Crystal & Space group & Case & experiment & Theory & Remark & Result \\
\hline
RuNi2Cu2Al5 & P4mm & - & - & GGA-PBEsol & - & lowest optical phonon at the zone centre (negative if imaginary) 86.58 cm⁻¹ \\
dry ice (CO$_{2}$) & - & - & - & SCAN0 & - & calculated band gap 9.79 eV \\
Mn$_{2}$IrCo$_{2}$PdGa$_{2}$ & P$\bar{4}$m2, no. 115 & at 2 GPa & - & optB86b-vdW & - & density of states within about 0.2 eV of the Fermi level 0.364 states/eV per atom; spin polarisation near the Fermi level 62.35 %; largest spin moment on one atom 3.242 μB \\
K$_{2}$NaFeBr$_{6}$ & Fm$\bar{3}$m, no. 225 & - & - & mBEEF & not the ground state & energy of formation -1.45 eV/atom \\
Mg$_{3}$CdO$_{4}$ & Pmmm, no. 47 & - & - & DD-r2SCANH & - & calculated band gap 4.65 eV \\
TaTi$_{3}$C$_{2}$Ge$_{2}$ & Pmm2, no. 25 & - & - & GGA-PBEsol & - & density of states within about 0.2 eV of the Fermi level 0.560 states/eV per atom \\
Tl$_{2}$NiCl$_{5}$ & I4mm, no. 107 & - & - & r2SCAN meta-GGA & - & mean electron mass 1.91 m_e \\
TaNbPd6 & P-6m2 & - & - & BLYP & - & density of states within about 0.2 eV of the Fermi level 0.521 states/eV per atom \\
MnS2 & P63mc & - & MnS2 (hauerite (pyrite type), Pa-3): density = 3.444 g/cm³ (calculated from lattice constants, X-ray cell) & rev-vdW-DF2 & - & lattice constant a 3.298 Å; lattice constant c 11.07 Å; density 3.791 g/cm³; mean distance to the nearest neighbour 2.321 Å; shortest distance from Mn to its first shell of neighbours 2.319 Å; longest distance from Mn to its first shell of neighbours 2.325 Å \\
Cs3Ag2I & P4/mmm & - & - & HSE06 hybrid DFT & - & calculated band gap 0.45 eV \\
NaSrZrBiO$_{6}$ & F$\bar{4}$3m, no. 216 & - & - & WC & - & volume 14.4 Å³/atom \\
Ir$_{3}$Co$_{2}$ & Cmmm, no. 65 & - & - & PET-OMat-S (machine-learned potential) & - & shear modulus (Hill average) 139.7 GPa; Young's modulus (Hill average) 354.8 GPa; Poisson's ratio (Hill average) 0.270; longitudinal speed of sound in a polycrystal 5.030 km/s; transverse speed of sound in a polycrystal 2.823 km/s; elastic Debye temperature 396.2 K \\
AlTa$_{4}$W$_{5}$ & P4/mmm, no. 123 & - & - & LAK & doubtful: it includes the strain energy of another functional's geometry & energy of formation -0.02 eV/atom \\
C₁₂H₁₆Cl₂AuN₄O₂ & P1̄ & - & - & HSE06+D3(BJ) & - & volume 10.2 Å³/atom \\
1T-VSe$_{2}$ & - & at 1.5 GPa & - & AM05+SOC & - & density of states within about 0.2 eV of the Fermi level 0.628 states/eV per atom; largest spin moment on one atom 0.638 μB; largest orbital moment on one atom, in size 0.006 μB \\
Cu$_{3}$SiTe$_{4}$ & I$\bar{4}$2m, no. 121 & - & - & HSE06 hybrid DFT & - & calculated band gap 0.00 eV \\
Ti$_{6}$Nb$_{3}$FeRu$_{2}$ & Cmmm, no. 65 & - & - & HSE06 hybrid DFT & - & density of states within about 0.4 eV of the Fermi level 0.590 states/eV per atom \\
TaAlGe & Cmcm, no. 63 & on the lattice of HfAlGe & - & MS2 & - & density of states within about 0.2 eV of the Fermi level 0.314 states/eV per atom \\
Hf$_{2}$MnNi$_{2}$ & Immm, no. 71 & - & - & r2SCAN meta-GGA & - & density of states within about 0.2 eV of the Fermi level 0.851 states/eV per atom; spin polarisation near the Fermi level -9.84 %; largest spin moment on one atom 3.544 μB \\
VGaO3 & P63/mmc & - & - & v2-sregTM & - & reflectance at 589 nm 14.17 %; refractive index at 589 nm 2.188; extinction coefficient at 589 nm 0.185; refractive index at 193 nm 2.421; extinction coefficient at 193 nm 1.291 \\
YAuPd4 & F-43m & - & - & r2SCAN meta-GGA & without LO-TO splitting & top optical phonon 300 cm-1 \\
moschelite (HgI) & I4/mmm, no. 139 & at 0.5 GPa & HgI (I4/mmm): band gap = 2.37 eV (at 300 K, by optical absorption, on a single crystal) & HSE06+D3(BJ) & - & calculated band gap 2.10 eV \\
NiCuPt & Imma, no. 74 & at 4.5 GPa & - & HSE06 hybrid DFT & - & density of states within about 0.2 eV of the Fermi level 0.247 states/eV per atom; spin polarisation near the Fermi level -12.76 %; largest spin moment on one atom 0.824 μB \\
In7AlSb8 & Pmm2 & -1.5% uniaxial strain along [001] & - & r2SCAN meta-GGA & doubtful: the cell's symmetry or starting geometry may have kept it from a lower structure & density of states within about 0.4 eV of the Fermi level 0.406 states/eV per atom; energy relative to the unstrained cell 1.918 meV/atom; uniaxial stress, positive in tension -1.422 GPa \\